DFT results

DFT-LDA gives GaInNa₂Te₄ [I4̄2m] an atomic volume of 34.1 Å³ per atom.
PET-MAD-S 1.6+D3(BJ) (machine-learned potential) predicts that WSTe [R3m] has an atomic volume of 21.1 Å³ per atom.
SCAN+rVV10 gives W₃Nb₂Mo [P4/mmm] an atomic volume of 16.2 Å³ per atom.
DFT (r2SCAN) predicts that cubic perovskite ZnRbF₃ has an atomic volume of 13.9 Å³ per atom. Experimentally, ZnRbF3 (P63/mmc) has a volume of 14.50 Å³/atom (diffraction).
DFT (r2SCAN) gives LiCsTe [P4/nmm] an atomic volume of 35.5 Å³ per atom.
GFN1-xTB (tight binding) predicts that In3AlP4 [R3m] has an atomic volume of 25.1 Å³ per atom.
DFT (PBEsol) gives Al₄GaAs₅ [I4̄] an atomic volume of 22.8 Å³ per atom.
vdW-DF2 predicts that NiV₃Ti₂ [R3̄m] has an atomic volume of 15.0 Å³ per atom.
r2SCAN+SOC gives Ti₄GeSi₇ [P4mm] an atomic volume of 14.3 Å³ per atom.
DFT (r2SCAN) predicts that Al₂GaInSrBa [Imm2] has an atomic volume of 28.4 Å³ per atom.
MACE-MPA-0 (machine-learned potential) predicts that CsLiSO4 [F-43m] has an atomic volume of 17.7 Å³ per atom. Measurements on CsLiSO4 (Pnma) find a volume of 16.19 Å³/atom (diffraction).
hybrid DFT (HSE06) predicts that antifluorite SnCa₂ has an atomic volume of 36.1 Å³ per atom.
CHGNet 0.3.0 (machine-learned potential) predicts that NbLaCa₂O₆ [R3] has an atomic volume of 14.8 Å³ per atom.
OFR2 gives VCsOBrCl₃ [P1] (-2% biaxial strain in the (100) plane) an atomic volume of 26.7 Å³ per atom.
PET-MAD-S 1.6 (machine-learned potential) predicts that L12 AgCu₃ has an atomic volume of 13.0 Å³ per atom.
DFT-LDA gives La₂SeF₂Cl₂ [R3̄m] (-2.4% uniaxial strain along [1-100]) an atomic volume of 21.2 Å³ per atom.